Calculated properties

## BiNaO₃ in #62
r2SCAN meta-GGA results
bulk modulus B0: 104 GPa

## Cd₂CuBS₄ in #82
r2SCAN meta-GGA results
bulk modulus B0: 83 GPa

## Os₂Sr₃O₉ in #166
r2SCAN meta-GGA results
bulk modulus B0: 125 GPa

## Rh2O3(II)-type In₂O₃
r2SCAN meta-GGA results
bulk modulus B0: 183 GPa
observed: In2O3 (Ia-3): bulk modulus 194 GPa (powder, XRD equation of state)

## CdCu₂PbTe₃S in #8
r²SCAN+rVV10 results
bulk modulus B0: 52 GPa

## Ru₂LaSi₂ in #139
DFT (PBEsol) results
bulk modulus B0: 137 GPa

## hexagonal SnMn₃ in #194
r2SCAN meta-GGA results
bulk modulus B0: 76 GPa
observed: bulk modulus 64.5 GPa (hexagonal kagome, antiferromagnetic, single crystal, 300 K, resonant ultrasound spectroscopy)

## Ga₂Ag₆La in #123
r2SCAN meta-GGA results
bulk modulus B0: 89 GPa

## Al₁₄Mg₃O₂₄ in #8
r2SCAN meta-GGA results
bulk modulus B0: 201 GPa

## Yb4OF6 in P42/nmc
r2SCAN meta-GGA results
bulk modulus B0: 91 GPa

## Ni₉Tc₇ in #139
r2SCAN meta-GGA results
bulk modulus B0: 253 GPa

## Nb3Ni in Pm-3n
r2SCAN meta-GGA results
bulk modulus B0: 192 GPa

## Y8P4S3 in C2/m
r2SCAN meta-GGA results
bulk modulus B0: 86 GPa

## double perovskite RuLa₂NaO₆
r2SCAN meta-GGA results
bulk modulus B0: 116 GPa

## lithium niobate-type TiMgO₃
r2SCAN meta-GGA results
bulk modulus B0: 176 GPa
observed: TiMgO3 (R-3): bulk modulus 161 GPa (single crystal, high-pressure single-crystal X-ray diffraction)

## Ga₄BaO₇ in #62
r2SCAN meta-GGA results
bulk modulus B0: 45 GPa

## NpRu2Si2 in I4/mmm
r2SCAN meta-GGA results
bulk modulus B0: 151 GPa

## ScMn₃Bi₄O₁₂ in #5
r2SCAN meta-GGA results
bulk modulus B0: 99 GPa

## Co2O3 in Pbcn
r2SCAN meta-GGA results
bulk modulus B0: 287 GPa

## TaBa₃As₃O in #62
r2SCAN meta-GGA results
bulk modulus B0: 41 GPa

## Ga₂NiCa in #63
r2SCAN meta-GGA results
bulk modulus B0: 67 GPa

## CuHfSi in #62
r2SCAN meta-GGA results
bulk modulus B0: 165 GPa

## Bi₃Ni₂ in #167
r2SCAN meta-GGA results
bulk modulus B0: 83 GPa

## CaPb3Te4 in R-3m
r²SCAN+rVV10 results
bulk modulus B0: 44 GPa

## Zr12Tl3Sn in Pmmm
r2SCAN meta-GGA results
bulk modulus B0: 103 GPa

## MoCaO₃ in #62
r²SCAN+U+rVV10 results
bulk modulus B0: 183 GPa

## TiMnCa₂O₆ in #14
r²SCAN+U results
bulk modulus B0: 191 GPa

## Mn4FeAl5 in P4/mmm
r2SCAN meta-GGA results
bulk modulus B0: 104 GPa

## gamma-P₃N₅
r2SCAN meta-GGA results
bulk modulus B0: 146 GPa
observed: bulk modulus 116 GPa (powder, synchrotron XRD in a diamond anvil cell to 32.6 GPa)

## Sc₃Se₂S₂ in #166
r2SCAN meta-GGA results
bulk modulus B0: 35 GPa

## Er2GaTe in Cmcm
r2SCAN meta-GGA results
bulk modulus B0: 70 GPa

## Au₂Ba₄O₇ in #14
r²SCAN+U results
bulk modulus B0: 83 GPa